DFT results

tetragonal potassium tetrafluoroaluminate (KAlF4) (I-4m2) was studied in GGA-PBEsol, where its harmonic mean of the directional hole effective masses equals 3.582 m_e.
Within LDA, monoclinic CaCdSi2O6 (C2/c) is found to have a harmonic mean of the directional hole effective masses of 2.254 m_e, a G_VRH of 46.07 GPa, a VRH-averaged elastic modulus E of 122.1 GPa, a Hill-averaged Poisson ratio of 0.325 and a polycrystalline P-wave velocity of 6.436 km/s.
tetragonal InGa2P3 (I-4m2) (under uniaxial strain of -1.2% in the [100] direction) was studied in r²SCAN, where its harmonic mean of the directional hole effective masses equals 0.225 m_e, its E(ε) − E(0) equals 1.265 meV atom⁻¹ and its uniaxial tensile stress (negative in compression) equals -1.545 GPa.
tetragonal GeSn3O4 (P4mm) was studied in vdW-DF-cx (remark: doubtful), where its harmonic mean of the directional hole effective masses equals 0.957 m_e.
rhombohedral Sc3InGaN5 (R3m) was studied in GGA-PBEsol, where its harmonic mean of the directional hole effective masses equals 0.608 m_e.
Cs2ClBr (P4/mmm) (-1.5% biaxial strain in the (001) plane) was studied in r²SCAN, where its harmonic mean of the directional hole effective masses equals 1.212 m_e, its E(ε) − E(0) equals 2.354 meV atom⁻¹ and its average in-plane normal stress (+ tensile, − compressive) equals -0.582 GPa.
rhombohedral GaAl3PAs3 (R3m) ((0001)-plane biaxial strain: +2%, cell clamped out of plane) was studied in GGA-PBE, where its harmonic mean of the directional hole effective masses equals 0.179 m_e, its E(ε) − E(0) equals 9.352 meV atom⁻¹ and its average in-plane normal stress (+ tensile, − compressive) equals 3.185 GPa.
Within GGA-PBE, monoclinic lithium metathiogermanate (Li2GeS3) (Cc) (remark: doubtful) is found to have a harmonic mean of the directional hole effective masses of 0.837 m_e.
Within LDA, cubic ScPb2SbO6 (Fm-3m) is found to have a harmonic mean of the directional hole effective masses of 0.536 m_e.
A nanosheet of Zr2Se3S (+1.5% in-plane biaxial strain) was studied in LDA, where its harmonic mean of the directional hole effective masses equals 0.172 m_e, its E(ε) − E(0) equals 4.877 meV atom⁻¹ and its mean in-plane stress (σxx + σyy)/2 (negative in compression) equals 1.287 N/m.
trigonal Mg8S5Se3 (P3m1) was studied in GGA-PBEsol, where its harmonic mean of the directional hole effective masses equals 0.735 m_e.
Within PW91, monoclinic HfTiGe2O8 (Pm) (under uniaxial strain of +2.4% in the [010] direction) (remark: doubtful) is found to have a harmonic mean of the directional hole effective masses of 3.619 m_e.
Within GGA-PBEsol, orthorhombic BaSrHfZrO6 (Pmmm) (remark: doubtful) is found to have a harmonic mean of the directional hole effective masses of 1.216 m_e.
Within r²SCAN, Cu2InAlO4 (P-3m1) (remark: doubtful) is found to have a harmonic mean of the directional hole effective masses of 3.375 m_e.
trigonal W2Mo2Se5Te3 (P3m1) (under uniaxial strain of -2% in the [11-20] direction) was studied in rev-vdW-DF2 (remark: doubtful: the gap is so narrow that the bands may be inverted), where its harmonic mean of the directional hole effective masses equals 1.750 m_e.
monoclinic W2Mo2S3Te5 (Pm) (under uniaxial strain of -0.75% in the [100] direction) was studied in LDA, where its harmonic mean of the directional hole effective masses equals 2.371 m_e.
trigonal WMoS3Se (P3m1) (+3% [1-100] uniaxial strain, lateral dimensions fixed) was studied in PBE+D3(BJ), where its harmonic mean of the directional hole effective masses equals 0.734 m_e, its E(ε) − E(0) equals 10.61 meV atom⁻¹ and its uniaxial tensile stress (negative in compression) equals 6.271 GPa.
Within GGA-PBEsol, SnGe6SeTe6 (Cm) is found to have a harmonic mean of the directional hole effective masses of 0.279 m_e.
monoclinic InGaAl2O6 (Cm) was studied in GLLB-SC (remark: doubtful), where its harmonic mean of the directional hole effective masses equals 1.474 m_e.
Within LDA, monoclinic PbPTe3 (P21/c) is found to have a harmonic mean of the directional hole effective masses of 0.368 m_e.
rhombohedral Ca2F3Cl (R3m) (2 GPa) was studied in GGA-PBEsol (remark: doubtful), where its harmonic mean of the directional hole effective masses equals 1.931 m_e.
Within PBE+D3(BJ), WMo3Se8 (Pmm2) (+3.6% shear strain between [100] and [010]) is found to have a harmonic mean of the directional hole effective masses of 0.903 m_e, an E(ε) − E(0) of 1.779 meV atom⁻¹ and a τ of 0.766 GPa.
trigonal In3GaTe4 (P3m1) ((0001) plane strained biaxially by -3%) was studied in PBE+D3(BJ), where its harmonic mean of the directional hole effective masses equals 0.180 m_e, its E(ε) − E(0) equals 13.89 meV atom⁻¹ and its average in-plane normal stress (+ tensile, − compressive) equals -2.212 GPa.
Within LDA, cubic cesium lead bromide (Pm-3m) ((001) plane strained biaxially by +0.75%) is found to have a harmonic mean of the directional hole effective masses of 0.114 m_e, an E(ε) − E(0) of 0.793 meV atom⁻¹ and an average in-plane normal stress (+ tensile, − compressive) of 0.484 GPa. In the lab, unstrained CsPbBr3 (Pnma) shows a hole mass of 0.26 m_e (angle-resolved photoelectron spectroscopy).
Within r2SCAN+D3(BJ), beta-gallium selenide (0.5 GPa) is found to have a harmonic mean of the directional hole effective masses of 0.267 m_e. In the lab, GaSe (hexagonal, P63/mmc) at ambient pressure shows a hole mass of 0.2 m_e (along c).
Within GGA-PBE, orthorhombic ZrSi2O6 (C222) ((001) plane strained biaxially by +1.5%) (remark: doubtful) is found to have a harmonic mean of the directional hole effective masses of 2.027 m_e.
Within r²SCAN, monoclinic ScAl3N4 (Cm) is found to have a harmonic mean of the directional hole effective masses of 3.012 m_e.
trigonal Al4SeS3 (P3m1) was studied in PBEsol+D3(BJ), where its harmonic mean of the directional hole effective masses equals 0.539 m_e.
Within r²SCAN, orthorhombic CdSn5S6 (Cmm2) (remark: doubtful) is found to have a harmonic mean of the directional hole effective masses of 0.328 m_e.
Within GGA-PBE, monoclinic Na2H2SbBr (Pm) (remark: doubtful) is found to have a harmonic mean of the directional hole effective masses of 0.744 m_e.
trigonal MgZnTe2 (P3m1) ((0001)-plane biaxial strain: +2.4%, cell clamped out of plane) was studied in GGA-PBEsol, where its harmonic mean of the directional hole effective masses equals 0.289 m_e, its E(ε) − E(0) equals 8.870 meV atom⁻¹ and its average in-plane normal stress (+ tensile, − compressive) equals 2.084 GPa.
BaPbHf2O6 (Cm) was studied in GGA-PBEsol (remark: doubtful: it relaxed to a cell whose proportions differ from the given one's by over 8%), where its harmonic mean of the directional hole effective masses equals 1.637 m_e.